Computed values

NbW2Al in I4/mmm by HSE06 hybrid DFT => DOS within ~0.4 eV of EF 0.749 states/eV per atom
Ca2ZnSb2 in C2/m, ε_biax = +1% in the (010) plane by GGA-PBEsol => DOS within ~0.2 eV of EF 0.174 states/eV per atom, E_strain 1.324 meV/atom, mean in-plane stress (negative in compression) 0.809 GPa
Li6TaBiO8 in Fmm2 by HSE06 hybrid DFT => a 12.02 Å, b-axis length 12.14 Å, lattice constant c 8.535 Å, ρ 5.967 g/cm3, average nearest-neighbor distance 1.982 Å, minimum distance from Bi to its nearest neighbors 2.008 Å
TaTiPtSe6 in Cm by HSE06 hybrid DFT => DOS within ~0.2 eV of EF 0.281 states/eV per atom
UCo6Ge6 in P6/mmm, ε_[11-20] = +1.6%, uniaxial by MACE-MPA-0 (machine-learned potential) => volume per atom 14 A^3/atom
Rb4MoS4 in P-43m by r2SCAN meta-GGA => volume per atom 33 A^3/atom
CoB in I41/amd, -0.5% biaxial strain in the (001) plane by HSE06 hybrid DFT => computed VBM–CBM gap 0.0 eV; vs measured: unstrained CoB (Pnma): band gap 0 eV (a metal, no gap)
Ni7CuIn4 in P-6m2 by MACE-MPA-0 (machine-learned potential) => volume per atom 14 A^3/atom
Sr3Cd4Si2 in C2/m by optB88-vdW (remark: doubtful: it includes the strain energy of another functional's geometry) => heat of formation -0.4 eV per atom
Ba3SnS4 in P4/mmm by mBJ => hole effective mass mh* harmonically averaged over directions 0.292 m0
CsCl-type lead(II) telluride, under 4.5 GPa pressure by GFN1-xTB (tight binding) => volume per atom 25 A^3/atom; vs measured: PbTe (Fm-3m) at ambient pressure: volume 33.60 Å³/atom (diffraction)
C4H10Se in P2_1, under 4 GPa pressure by r²SCAN+D3(BJ) => average electron effective mass 0.92 m0
Heusler-type trimanganese silicide by r2SCAN meta-GGA => magnetization M 1.8 μ_B/atom
AuSn4 in I4_1/a by r2SCAN meta-GGA => heat of formation 0.1 eV per atom; vs measured: AuSn4 (η, Aea2): formation enthalpy -38.7 kJ/mol (273 K)
C10H4F3NO2S in P2_1/c by TASK => computed VBM–CBM gap 3.4 eV
La2Fe17 in R-3m, ε_biax = -1% in the (0001) plane by GGA-PBEsol => magnetization M 1.6 μ_B/atom
CaCoNi2Ga4 in R-3m, ε_biax = -1.5% in the (10-10) plane by GGA-PBEsol (remark: doubtful: the average over energy may be far from the value at the Fermi level itself, and can even change the other way) => DOS within ~0.2 eV of EF 0.543 states/eV per atom
Ta2HfC in P63/mmc, at 15 GPa by rMS-RPBEl => DOS within ~0.2 eV of EF 0.841 states/eV per atom
6H-silicon carbide in P6_3mc, strained +5.4% in shear between [11-20] and [1-100] by TM (remark: doubtful: the result may have an error that comes from the set-up or the analysis) => average electron effective mass 0.41 m0; vs measured: unstrained SiC (6H, P63mc): electron mass 0.69 m_e
Ta2MoO8 in Cmm2, ε_biax = +2.4% in the (100) plane by r2SCAN meta-GGA => maximum first-shell O–neighbour separation r_max 2.293 Å, lattice strain perpendicular to the (100) planes -1.370 %
CoNiAl2 in Pmma by r²SCAN-L => DOS within ~0.2 eV of EF 0.573 states/eV per atom
Ca8Pd5AuZn2 in Fmm2, Fmm2 ordered phase, 17% dissimilar pairs by SevenNet-l3i5 (machine-learned potential) => volume per atom 25 A^3/atom
C2F6Hg2O6S2 in P-1, at 1.5 GPa by optB88-vdW (remark: doubtful) => average electron effective mass 6.30 m0
RhAgCu2 in Pmm2 by PET-OMAD-S (machine-learned potential) => G_Hill 56.13 GPa, modulus of elasticity (Hill average) 151.5 GPa, Poisson's ratio (Voigt–Reuss–Hill average) 0.350, longitudinal sound velocity vl (polycrystalline) 4.799 km/s, shear sound speed (polycrystalline) 2.307 km/s, ΘD (elastic) 325.9 K